DFT results

Formula; Symmetry; Case; Method; V/N [Å³/atom]; expt.
cubic sodium iodide; #225; at 4 GPa; MS2; 28.6; NaI (Fm-3m) at ambient pressure: volume 33.90 Å³/atom (diffraction)
orthorhombic ordered Si0.5Sn0.5; #44; -; GFN1-xTB (tight binding); 27.2; -